spinel ZnGa₂O₄ by BLYP → atomic volume 11.1 A^3/atom
Li₂ZrF₆ (P3̄1m) by LDA → atomic volume 10.3 A^3/atom; vs experiment: volume = 11.12 Å³/atom (diffraction)
spinel Yb₂CdS₄ by r2SCAN → atomic volume 24.6 A^3/atom; vs experiment: volume = 24.24 Å³/atom (diffraction)
orthorhombic CuGeO₃ (Pmma) by r2SCAN+D4 → atomic volume 11.8 A^3/atom; vs experiment: volume = 11.98 Å³/atom (diffraction)